Computed values

* SrLa$_2$Se$_4$ in I$\bar{4}$2d: HSE06 calculated minimum direct band gap 2.65 eV, calculated E$_{gap}$ with SO coupling 2.48 eV
* příbramite (copper antimony diselenide) in Pnma: HSE06 calculated minimum direct band gap 1.29 eV, calculated E$_{gap}$ with SO coupling 1.18 eV; vs measured: optical gap = 1.05 eV
* La4Ti3O12 in R-3: HSE06 calculated minimum direct band gap 4.58 eV, calculated E$_{gap}$ with SO coupling 4.56 eV; vs measured: band gap = 3.95 eV (powder, diffuse reflectance onset)
* Li$_2$Sn$_2$S$_3$ in C2/m: HSE06 calculated minimum direct band gap 1.06 eV
* CaGa$_2$O$_4$ (calcium gallate) in Pna2$_1$: HSE06 calculated minimum direct band gap 4.87 eV, calculated E$_{gap}$ with SO coupling 4.86 eV
* AgCdInS3 in P21: HSE06 calculated minimum direct band gap 1.73 eV
* orthorhombic lanthanum indate in Pnma: HSE06 calculated minimum direct band gap 4.39 eV
* Ag24OS7F8 in R3: HSE06 calculated minimum direct band gap 1.21 eV
* CaSi$_7$P$_{10}$ in P1: HSE06 calculated minimum direct band gap 1.70 eV
* orthorhombic Gd$_2$TiO$_5$: HSE06 calculated minimum direct band gap 5.32 eV, ρ$_{calc}$ 6.61 g/cm^3, energy relative to competing phases -42 meV atom⁻¹
* KInTe$_2$ in I4/mcm: HSE06 calculated minimum direct band gap 1.99 eV
* Y$_6$TeO$_{12}$ in R$\bar{3}$: HSE06 calculated minimum direct band gap 4.91 eV
* Mg$_4$Sb$_2$Te in I$\bar{4}$2d: HSE06 calculated minimum direct band gap 0.48 eV, calculated E$_{gap}$ with SO coupling 0.36 eV
* Zn12SnGe5O24 in P1: r2SCANh calculated minimum direct band gap 3.48 eV, calculated E$_{gap}$ with SO coupling 3.48 eV, ρ$_{calc}$ 4.87 g/cm^3, energy relative to competing phases 32 meV atom⁻¹
* BeCdSi$_2$P$_4$ in I$\bar{4}$: HSE06 calculated minimum direct band gap 2.07 eV, calculated E$_{gap}$ with SO coupling 2.02 eV
* GeAs in C2/m: HSE06+D3 calculated minimum direct band gap 0.73 eV, calculated E$_{gap}$ with SO coupling 0.72 eV, ρ$_{calc}$ 5.62 g/cm^3, energy relative to competing phases -14 meV atom⁻¹; vs measured: band gap = 0.8 eV (monoclinic layered, single crystal, 77 K, scanning tunnelling spectroscopy), density = 5.37 g/cm³ (SiAs type, directly measured density)
* Ga$_6$SnTe$_{10}$ in C2: HSE06 calculated minimum direct band gap 1.34 eV
* Tm2Sn2O7 in Fd-3m: HSE06 (remark: 4f levels left out) calculated minimum direct band gap 4.51 eV
* Li$_7$W$_5$O$_{16}$ in P1: r2SCAN+U calculated minimum direct band gap 1.21 eV
* CuMg2AlSe4 in Pmn21: HSE06 calculated minimum direct band gap 2.83 eV
* Sr$_2$ZnMoO$_6$ in I4/m: HSE06 calculated minimum direct band gap 3.91 eV, calculated E$_{gap}$ with SO coupling 3.78 eV, ρ$_{calc}$ 5.80 g/cm^3, energy relative to competing phases 26 meV atom⁻¹; vs measured: band gap = 2.7 eV (powder, diffuse reflectance)
* BaCu$_2$GeTe$_4$ in Ama2: HSE06 calculated minimum direct band gap 0.48 eV, calculated E$_{gap}$ with SO coupling 0.19 eV
* MgAl$_2$S$_4$ (magnesium thioaluminate) in P$\bar{3}$m1: HSE06 calculated minimum direct band gap 3.18 eV; vs measured: MgAl2S4 (Pnma): optical gap = 4.33 eV (at 13 K, by optical absorption, on a single crystal)
* ZnSb2O6 in P42/mnm: HSE06 calculated minimum direct band gap 2.72 eV, calculated E$_{gap}$ with SO coupling 2.72 eV; vs measured: band gap = 3.31 eV (single crystal, 295 K, UV-vis absorption edge)
* PbGeO$_3$ (lead metagermanate) in R$\bar{3}$: HSE06 calculated minimum direct band gap 4.09 eV
* Ge$_3$Sb$_2$O$_9$ in P6$_3$/m: HSE06 calculated minimum direct band gap 4.81 eV
* CaAl$_2$Sb$_2$O$_7$ in R32: HSE06 calculated minimum direct band gap 4.62 eV
* LuYO$_2$F$_2$ in R3m: HSE06 calculated minimum direct band gap 6.83 eV
* AgMg$_2$GaTe$_4$ in I$\bar{4}$: HSE06 calculated minimum direct band gap 1.93 eV, calculated E$_{gap}$ with SO coupling 1.68 eV, ρ$_{calc}$ 4.73 g/cm^3, energy relative to competing phases 18 meV atom⁻¹
* wurtzite-derived Mg2SbN3 in Cmc21: r2SCAN calculated minimum direct band gap 1.98 eV
* Li$_4$Hf$_3$S$_8$ in R$\bar{3}$m: HSE06 calculated minimum direct band gap 1.72 eV
* ZnIn$_2$SnSb$_4$ in I$\bar{4}$2m: HSE06+D3 calculated minimum direct band gap 0.63 eV, calculated E$_{gap}$ with SO coupling 0.37 eV, ρ$_{calc}$ 5.89 g/cm^3, energy relative to competing phases 5 meV atom⁻¹